DFT results

formula, symmetry, system, observed, theory, remark, ΔE_f [eV/atom]
Mg2V3FeO8, "C2/m, No. 12", -, -, PBE+U, -, -2.58
ordered Ga0.75Al0.25Sb, "R3m, No. 160", -, -, LAK, doubtful: it includes the strain energy of another functional's geometry, -0.26
TaVN2, "Imm2, No. 44", -, -, PET-OMAD-S (machine-learned potential), -, -1.35
HfZr2O6, "I4/mmm, No. 139", -, -, PBE, doubtful: it includes the strain energy of another functional's geometry, -3.42
germanium ditelluride, "P42/nmc, No. 137", -, -, MACE-MPA-0 (machine-learned potential), doubtful: it includes the strain energy of another functional's geometry, 0.00
ZrSn2S3Se3, P3m1, -, -, PET-OMAD-S (machine-learned potential), doubtful: it includes the strain energy of another functional's geometry, -0.72
WMoO6, P4/nmm, -, -, PBE, -, -2.13
NbMoS2Se2, P3m1, -, -, LAK, doubtful: it includes the strain energy of another functional's geometry, -0.87
AgSnF6, "P-1, No. 2", -, -, LDA, doubtful, -2.08
Si2GeO6, "C222, No. 21", -, -, SevenNet-0 (machine-learned potential), -, -2.42
hafnium orthosilicate, "P-6m2, No. 187", -, "HfSiO4 (hafnon (zircon structure), I41/amd): formation enthalpy -2050.6 kJ/mol (298 K, drop solution calorimetry)", r2SCAN, -, -3.22
NbPtSe4, "P2/m, No. 10", -, -, rev-vdW-DF2, doubtful: it includes the strain energy of another functional's geometry, -0.45
CsLaSi4, "Pmmm, No. 47", -, -, PBEsol, -, -0.26
GePb3C3Sn, "Pmm2, No. 25", -, -, LDA, doubtful: it includes the strain energy of another functional's geometry, 1.15
MgZnSc4O8, "F-43m, No. 216", -, -, MACE-MPA-0+D3(BJ) (machine-learned potential), -, -3.31
RuMo, Pm-3m, -, -, PET-OMat-S (machine-learned potential), -, 0.34
Fe3Pt3PdNi5, Pm, -, -, PBE, -, -0.13
tungsten digermanide, "P6222, No. 180", -, -, PBEsol, -, 0.05
ZrWC2, "Pmm2, No. 25", -, -, PBEsol, doubtful: it includes the strain energy of another functional's geometry, -0.08
Sn2CdZnO4, "P4/mmm, No. 123", -, -, AM05, -, -0.92
PbGeSiO6, "P2, No. 3", -, -, SCAN, -, -1.70
SnSc2Te4, -, sheet, -, PET-OMat-S (machine-learned potential), -, -0.90
strontium disilicide, "R-3m, No. 166", -, "SrSi2 (I41/amd): formation enthalpy -120.9 kJ/mol (298 K, Knudsen effusion mass spectrometry and weight loss)", r²SCAN+D4, doubtful: it includes the strain energy of another functional's geometry, -0.40
Pb2CaI6, "P3m1, No. 156", -, -, PBEsol+D3, -, -1.54